DFT results

formula, space group, functional, volume [Å³ per atom], expt.
WMoCr, "P3m1, no. 156", r2SCAN, 14.4, -
Mg2In5Bi, Pbam, r2SCAN, 25.4, -
Al4Ti3O12, "R-3, no. 148", HSE06, 9.3, -
Ag3AuIn4O8, "R-3m, no. 166", r2SCANh, 14.6, -
Ca2CdSbBr3, "P4/mmm, no. 123", r2SCAN, 31.7, -
RbCdInCl6, P312, PET-OMAD-S+D3(BJ) (machine-learned potential), 29.1, -
L12 NbCo3, Pm-3m, MACE-MPA-0 (machine-learned potential), 12.2, -
ordered In0.75Ga0.25N, "I-42m, no. 121", MACE-MPA-0 (machine-learned potential), 14.9, -
ordered Hg0.25Zn0.75Te, "Cm, no. 8", PBEsol, 29.4, -
FeIr2Rh, I4/mmm, r2SCAN+rVV10, 13.5, -
In2Ga2Te3S3, "Cm, no. 8", SevenNet-l3i5+D3(BJ) (machine-learned potential), 26.6, -
SnWMoS6, "Cm, no. 8", rVV10, 20.5, -
ZnCdGe2N4, "Pc, no. 7", PBEsol, 12.2, -
FrLuSe2, "R-3m, no. 166", PBEsol, 30.8, -
TaNb3N5, Cm, r2SCAN, 11.3, -
NaTaN2, I-42d, PBEsol, 15.6, -
BaCu2Al, "C2/m, no. 12", r2SCAN, 22.9, -
KBaHgSb, "F-43m, no. 216", r2SCAN+rVV10, 35.0, -
Zr8Zn2CdInC4, "Imm2, no. 44", PBEsol, 17.3, -
Li2CN2, "I4/mmm, no. 139", PET-OMAD-S (machine-learned potential), 11.6, volume = 11.78 Å³/atom (diffraction)
ScCoGe, "P-62m, no. 189", MACE-MPA-0 (machine-learned potential), 15.4, -
Ta5Al6, "Cmmm, no. 65", r2SCAN, 16.4, -
La8As2PNS3, "C2/m, no. 12", r2SCAN, 28.0, -
RbKCa2Sb2, "P4mm, no. 99", PET-OMat-S (machine-learned potential), 40.7, -